Computed values

Task: estimate the DFT-r2SCAN result for the neutral point defect V_Al (site 4 of 4) in Al7 Cu1 in C2/m (32-atom supercell).
Answer: mean radial shift ⟨Δr⟩ of the defect's first neighbours (negative if inward) -0.031 angstrom and largest displacement magnitude among host-lattice atoms 0.116 angstrom

Q: What does DFT (LDA) give for Cr2 Se4 Zn1 in Fd3̄m (remark: doubtful: the moment doesn't fit the electron count, so bands are partly filled on this k-mesh)?
A: The maximum site-projected spin moment is 3.289 μB.
In experiments on Cr2 Se4 Zn1 (Fd-3m), the ordered moment is 3.04 μB (for Cr, 1.5 K, powder neutron diffraction).

Task: estimate the DFT-PBEsol result for N3 Ta2 Ti1 in I4/mmm.
Answer: E_f -1.39 eV per atom

Q: What does DFT-r2SCAN give for the (001) surface of C1 N2 Ti3 in I4/mmm (film 12.7 angstroms in thickness)?
A: The electron work function is 2.88 eV.